| Formula | Symmetry | System | Theory | Remark | Theoretical energy band gap [eV] | measured |
|---|---|---|---|---|---|---|
| tetragonal Rh4W | I4/m | - | vdW-DF-C09 | - | 0.00 | - |
| trigonal OsMnBaO6 | P312 | -3% biaxial strain parallel to (0001) | HSE06 | doubtful | 0.00 | - |
| LiGeP | P63mc | - | HSE06 | - | 0.76 | - |
| rhombohedral MgTe2 | R-3m | - | LDA | - | 0.00 | - |
| monoclinic Y2La8Sb2SeS3 | C2/m | - | SG4 | - | 0.00 | - |
| orthorhombic GaZnNO | Pca2_1 | - | PBE0 | - | 3.32 | - |
| monoclinic SnTa2O6 | C2/m | - | DD-RSH-CAM | - | 3.68 | - |
| Sn4C2TeSe | P-6m2 | - | HSE06 | - | 0.00 | - |
| hexagonal AuCdSb | P6_3mc | in the MgAuSb lattice | HSE03 | - | 0.00 | - |
| trigonal Hg3Mg3S4Se2 | P3m1 | - | r2SCAN0 | - | 2.06 | - |
| tetragonal V4WTa5 | P4/mmm | - | r2SCAN | - | 0.00 | - |
| rhombohedral AuPtRh2Mg4 | R-3m | -0.5% biaxial strain parallel to (0001) | MS0 | - | 0.00 | - |
| orthorhombic OsCaN3 | Cmcm | - | HSE06 | - | 0.00 | - |
| orthorhombic CIF3 | Cmc2_1 | +0.75% biaxial strain parallel to (010) | HSE06+D3 | - | 4.76 | - |
| Ti4Se3Te5 | - | sheet, on the lattice of Zr4Se3Te5 | LDA | - | 0.00 | - |
| monoclinic In4CdSe7 | C2/c | - | GW (G₀W₀@r2SCAN) | - | 1.03 | - |
| hexagonal AlB3N3P | P-6m2 | - | LDA | - | 0.00 | - |
| RuAu7 | I4/mmm | - | HSE06 | - | 0.00 | - |
| CoRu2Sb | Fm-3m | +1% biaxial strain in the (111) plane | optB88-vdW+SOC | - | 0.00 | - |
| SiGe5O12 | Cm | - | r2SCAN | - | 4.18 | - |
| monoclinic Sn3Mg3Se2Te4 | C2/m | +3% strain applied along the [001] axis | B3LYP | - | 0.82 | - |
| tetragonal CsGeO | I4/mmm | - | HSE06 | - | 0.00 | - |
| tetragonal InLi3 | I4/mmm | - | PBEsol | - | 0.00 | - |
| monoclinic Ga2CuAg2 | C2/m | - | SOGGA | - | 0.00 | - |
| rhombohedral V4N3 | R-3m | in the Ti4N3 lattice | r2SCAN | - | 0.00 | - |
| Ba2ZrSnO6 | P4/mmm | - | GW (G₀W₀@PBEsol) | - | 5.17 | BaZr0.5Sn0.5O3 (alloy, Pm-3m): band gap 4.2 eV (UV-vis diffuse reflectance at room temperature) |
| tetragonal Pb2LaCsO6 | P4/mmm | - | vdW-DF | - | 0.00 | - |
| orthorhombic ScLaO3 | Imma | - | HSE06 | - | 5.59 | ScLaO3 (Pnma): band gap 6.0 eV (onset of optical conductivity) |
| tetragonal NiIrSi | P4/nmm | - | HSEsol | - | 0.00 | - |
| MgRh4CoGa2 | P4/mmm | +3.6% shear strain between [001] and [110] | HSE06 | - | 0.00 | - |
| monoclinic Al2Au5 | C2/c | in the Cd5Al2 lattice | WC | - | 0.00 | unstrained Al2Au5 (orthorhombic): band gap 0 eV (metallic, no gap) |
| BiTl2FeO6 | P1 | spins parallel | HSE06 | - | 1.48 | - |